First-principles data

YInAl2O6 in R3 by RPBE -> electron band mass 0.38 m₀
(10-10) CsTaTe3 surface in P63/mmc, slab thickness = 13.8 Å by WC -> electron work function 3.60 eV
Ba3ZrHf2O9 in P4/mmm, Ga-for-Hf substitution (Ga_{Hf}), sublattice concentration 1/4 by DFT (LDA) -> a-axis length 4.109 Å, c-axis length 12.28 Å, average nearest-neighbor distance at the 6-coordinate dopant site 2.015 Å, change in average atomic volume -1.745 %
NaI in Fm-3m, Se substituting for I, 1 in 16 by DFT-PBEsol -> a-axis length 6.364 Å, average nearest-neighbor distance at the 6-coordinate dopant site 3.054 Å, change in average atomic volume -1.288 %
WTiMo2Te8 in Cm, As substituting for Te (site 2 of 4), 1 in 16 by DFT (r2SCAN) -> DOS near EF (about ±0.4 eV) 0.358 states/eV per atom
KRbSn2O3 in R-3m, neutral K vacancy (V_{K}), 28-atom supercell, elemental reference states by DFT (LDA) -> formation enthalpy 2.84 eV
(110) CaF2-type platinum dialuminide surface, slab thickness = 16.8 Å by DFT-PBEsol (remark: doubtful: it includes the strain energy of another functional's geometry) -> surface energy 1.50 J m⁻²
Li2TaNbO6 in R3, neutral Li-on-Nb antisite, 40-atom cell by DFT-PBE -> total spin moment per cell 4 μ_B, largest on-site spin moment 0.720 μ_B
NaCl, (110) film, about 8 Å thick, with Ag for the outermost Na by DFT-PBE -> theoretical electronic band gap 2.24 eV
ScIn3Te4, (100) film, about 8 Å thick by DFT (LDA) -> valence band maximum below the vacuum level 5.25 eV
Fe3Ni, film with its surfaces parallel to the (111) planes, approximately 8 Å thick, with Pt on the outermost Fe sites by DFT-PBEsol -> total magnetic moment per atom 1.29 μ_B/atom
PbCdTe2 in R-3m by DFT (LDA) -> average volume per atom 29.1 A^3/atom
Hg2SSe in P3m1, neutral Hg vacancy (V_{Hg}) (next to 1 S and 3 Se), 36-atom supercell, elemental reference states by SevenNet-l3i5 (machine-learned potential) -> formation enthalpy 1.21 eV
alpha-LiAlO2 in R-3m, (11-20) surface, 7.0 Å film by PBE0@PBE -> theoretical Eg^dir 5.670 eV
TaTiNb2O8 in Pmmm by DFT (r2SCAN) -> average volume per atom 11.6 A^3/atom
SnSi2Ge3 in P3m1 by DFT-PBEsol -> C44 40.58 GPa
ScGaN2 in Pmc21 by DFT-PBE (remark: doubtful: it includes the strain energy of another functional's geometry) -> ΔHf -0.96 eV/atom
K2ClBr in R-3m by DFT-PBE -> average volume per atom 35.3 A^3/atom
HfSiC2 in P3m1 by r2SCAN+D3(BJ) -> theoretical largest gap near EF 1.461 eV, theoretical E_gap (HOMO-LUMO) 1.461 eV
(111) RhAl3 surface in Pm-3m, slab thickness = 11.1 Å by SevenNet-l3i5 (machine-learned potential) -> surface energy 0.63 J m⁻²
tetradymite-type Sb2SeTe2, two-dimensional crystal, 2L by PBE+D3(BJ) -> theoretical electronic band gap 0.37 eV; vs measured: bulk Sb2SeTe2 (R-3m): band gap 0.34 eV (296 K, optical transmission)
(110) NiCu surface in Pm-3m, slab thickness = 10.0 Å by DFT-PBE -> total magnetic moment per atom 0.14 μ_B/atom
CoPtGeSi in Pmc21 by DFT (LDA) -> theoretical electronic band gap 0.00 eV
(001) ruthenium surface in Fm-3m, slab thickness = 15.1 Å by DFT-PBEsol -> mean NN distance 2.599 Å, z_max − z_min of the slab's atomic positions 13.02 Å, separation of the closest pair of atoms 2.575 Å